crystal & symmetry & case & expt. & theory & remark & mean atomic volume [Å3/atom] \\
\hline
Al2GaScN4 & Cm, monoclinic & -1.5% uniaxial strain parallel to [010] & - & GGA-PBEsol & - & 12 \\
Cd2Hg2SeTe3 & R3m & +0.75% biaxial strain in the (0001) plane & - & GGA-PBE & - & 35 \\
LaSb2FeO6 & R3 & - & - & GGA-PBEsol & doubtful & 15 \\
Pt7Ir & Cmmm, orthorhombic & ε_biax = -1% in the (001) plane & - & PET-OMat-S (machine-learned potential) & - & 15 \\
Hf2LaNaO6 & I-42m, tetragonal & - & - & SevenNet-l3i5 (machine-learned potential) & - & 14 \\
WTa4C5 & R-3m, rhombohedral & ε_biax = -0.75% in the (0001) plane & - & r²SCAN & - & 11 \\
PbSrHf2O6 & P4/mmm & at 3 GPa & - & GGA-PBE & - & 14 \\
PbAs2Sb2O9 & I4/mmm & at 5 GPa & - & PET-OMat-S (machine-learned potential) & - & 15 \\
Ni3PdFe3Mn & P4mm, tetragonal & +1% uniaxial strain parallel to [110] & - & GGA-PBE & - & 12 \\
GaAlIn2O6 & Cm, monoclinic & - & - & GGA-PBEsol & - & 12 \\
FeB-type HfSi & - & ε_biax = +0.5% in the (001) plane & unstrained HfSi (Pnma): volume = 16.97 Å³/atom (diffraction) & GGA-PBEsol & - & 17 \\
CuAuNa4P2 & C2/m, monoclinic & ε_biax = +3% in the (100) plane & - & GGA-PBE & - & 22 \\
NbTaLi2O6 & R3, rhombohedral & - & - & LDA & - & 10 \\
Ti4WC5 & R-3m, rhombohedral & - & - & r²SCAN & - & 10 \\
Ga2O3 & Pbcn, orthorhombic & ε_biax = -1.2% in the (001) plane & unstrained Ga2O3 (C2/m): volume = 10.44 Å³/atom (273 K, diffraction) & GGA-PBEsol & - & 9 \\
SnHfSrBaO6 & I-4, tetragonal & - & - & SevenNet-l3i5 (machine-learned potential) & - & 14 \\